{"formula": "Sr3Hf3In2C2", "sg": "P-4m2", "xc": "DFT (LDA)", "enthalpy of formation [eV atom⁻¹]": -0.08}
{"formula": "2H-SiC", "sg": "P63mc", "xc": "optB88-vdW", "minimum optical phonon frequency ω_min at the Γ point (imaginary modes negative) [cm⁻¹]": 261.0}
{"formula": "MgZn2O3", "sg": "P3m1", "xc": "DFT-PBEsol", "remark": "doubtful: it includes the strain energy of another functional's geometry", "enthalpy of formation [eV atom⁻¹]": -1.89}
{"formula": "PbAs₂O₆", "sg": "No. 162", "case": "at 2.5 GPa", "xc": "DFT-PBEsol", "volumetric strain [%]": -2.035}
{"formula": "Zr₂HfN₃", "sg": "No. 71", "xc": "SevenNet-l3i5 (machine-learned potential)", "volume per atom [Å3/atom]": 12.1}
{"formula": "Zr₃C₂", "sg": "No. 194", "case": "on the lattice of Ti3C2", "xc": "DFT-PBEsol", "D(E) averaged from about 0.2 eV below to about 0.2 eV above E_F [states/eV per atom]": 0.146}
{"formula": "Hg₂AsBr", "sg": "No. 156", "xc": "PBE+D3(BJ)", "enthalpy of formation [eV atom⁻¹]": -0.10}
{"formula": "Sr2HfTiO6", "sg": "C2/m", "xc": "MACE-MPA-0 (machine-learned potential)", "shear modulus (VRH average) [GPa]": 76.58, "E_Hill [GPa]": 198.8, "Hill-averaged Poisson ratio": 0.298, "polycrystalline longitudinal sound velocity [km s⁻¹]": 6.490, "polycrystalline transverse sound velocity [km s⁻¹]": 3.482, "elastic Debye temperature θ_D [K]": 491.3}
{"formula": "barium monoferrite (BaFe2S4)", "sg": "I4/m", "xc": "DFT-r2SCAN", "volume per atom [Å3/atom]": 22.9}
{"formula": "Zn₃As₂O₈", "sg": "No. 15", "xc": "MACE-MPA-0 (machine-learned potential)", "shear modulus (VRH average) [GPa]": 18.83, "E_Hill [GPa]": 47.86, "Hill-averaged Poisson ratio": 0.271, "polycrystalline longitudinal sound velocity [km s⁻¹]": 3.870, "polycrystalline transverse sound velocity [km s⁻¹]": 2.168, "elastic Debye temperature θ_D [K]": 290.6}
{"formula": "tetramanganese nitride", "sg": "No. 221", "case": "-2.4% biaxial strain in the (111) plane", "measured": "unstrained Mn4N (Pm-3m): volume 11.57 Å³/atom (diffraction)", "xc": "PET-OMat-S (machine-learned potential)", "volume per atom [Å3/atom]": 10.2}
{"formula": "Sr₂PtSO₆", "sg": "No. 87", "xc": "DFT-PBE", "volume per atom [Å3/atom]": 12.3}
{"formula": "La₂CrFeO₆", "sg": "No. 225", "xc": "DFT-PBEsol", "remark": "not the ground state", "net magnetic moment μ [μB per atom]": 0.73}
{"formula": "In₂AlGaAs₄", "sg": "No. 6", "case": "+0.75% biaxial strain in the (010) plane", "xc": "PET-OMat-S (machine-learned potential)", "volume per atom [Å3/atom]": 26.8}
{"formula": "Fe₂PBr", "sg": "No. 166", "xc": "AM05", "net magnetic moment μ [μB per atom]": 0.50}
{"formula": "SnGe₂Se₃", "sg": "No. 8", "xc": "DFT-PBE", "crystal density [g/cc]": 5.421, "avg. NN distance r_NN [angstrom]": 2.694, "lattice parameter a [angstrom]": 18.08, "length of lattice vector b [angstrom]": 4.071, "c [angstrom]": 4.245, "conventional unit cell angle β [°]": 100.8}
{"formula": "Mg₃CdZn₂O₆", "sg": "No. 156", "xc": "r2SCAN+D4", "calculated band-gap energy [eV]": 1.42}
{"formula": "germanium-I", "measured": "volume 22.63 Å³/atom (298 K, diffraction)", "xc": "DFT-PBEsol", "volume per atom [Å3/atom]": 23.5}
{"formula": "hcp ruthenium", "sg": "No. 194", "case": "+1.5% biaxial strain in the (10-10) plane, other dimensions held", "xc": "rSCAN", "D(E) averaged from about 0.2 eV below to about 0.2 eV above E_F [states/eV per atom]": 0.824, "mean Fermi speed [10⁵ m/s]": 6.430}
{"formula": "MgHg", "sg": "R-3m", "measured": "MgHg (Pm-3m): formation enthalpy -0.292 eV/atom (298 K, Knudsen effusion mass spectrometry)", "xc": "DFT-PBE", "enthalpy of formation [eV atom⁻¹]": -0.17}
{"formula": "VZr₂TaSi₄", "sg": "No. 47", "xc": "DFT-PBEsol", "enthalpy of formation [eV atom⁻¹]": -0.44}
{"formula": "Pd₂Ni₂GeSi₃", "sg": "No. 6", "case": "+1% biaxial strain in the (001) plane", "xc": "optB86b-vdW", "D(E) averaged from about 0.2 eV below to about 0.2 eV above E_F [states/eV per atom]": 0.288}
{"formula": "In₃Ga₅Se₈", "case": "two-dimensional (2D) nanosheet, +2% biaxial strain in its plane", "xc": "DFT (LDA)", "harmonic mean of the directional hole effective masses [m_0]": 2.977, "elastic strain energy [meV per atom]": 6.380, "average in-plane stress (tensile positive) [N/m]": 1.640}
{"formula": "PtPdGeSi", "sg": "No. 6", "xc": "DFT-PBEsol", "volume per atom [Å3/atom]": 15.4}
{"formula": "Mn₃SnAs", "sg": "No. 166", "xc": "HSEsol", "remark": "not the ground state", "net magnetic moment μ [μB per atom]": 0.00}
{"formula": "InGaAl4N6", "sg": "P3m1", "xc": "PET-OMat-S (machine-learned potential)", "shear modulus (VRH average) [GPa]": 104.9, "E_Hill [GPa]": 261.3, "C11 [GPa]": 318.8, "C12 [GPa]": 109.7, "C13 [GPa]": 82.49, "C33 [GPa]": 354.6}
{"formula": "SrCaAsCl", "sg": "No. 47", "xc": "DFT-r2SCAN", "harmonic mean of the directional hole effective masses [m_0]": 0.203}
{"formula": "TiAg", "sg": "No. 221", "case": "on the lattice of MgAg", "xc": "SevenNet-l3i5 (machine-learned potential)", "C11 [GPa]": 69.79, "C12 [GPa]": 90.72, "C44 [GPa]": 44.64}
{"formula": "YScInN₃", "sg": "No. 63", "xc": "DFT-PBE", "remark": "doubtful: it includes the strain energy of another functional's geometry", "energy relative to the ordered I4mm structure [meV per atom]": -4.162}
{"formula": "ZrSi₂N₄", "sg": "No. 122", "xc": "r2SCAN0", "calculated band-gap energy [eV]": 5.08}
{"formula": "MoReS₂Se₂", "sg": "No. 187", "case": "+1.5% uniaxial strain along [11-20]", "xc": "PBE+D3(BJ)", "c [angstrom]": 12.44, "crystal density [g/cc]": 7.716, "avg. NN distance r_NN [angstrom]": 2.464, "minimum first-shell distance around Mo [angstrom]": 2.401, "longest Mo bond length in the first coordination shell [angstrom]": 2.411, "average strain perpendicular to the loading direction [%]": -0.341}
{"formula": "CdSnCu₂S₄", "sg": "No. 5", "xc": "PBE+D3(BJ)", "D(E) averaged from about 0.4 eV below to about 0.4 eV above E_F [states/eV per atom]": 0.418}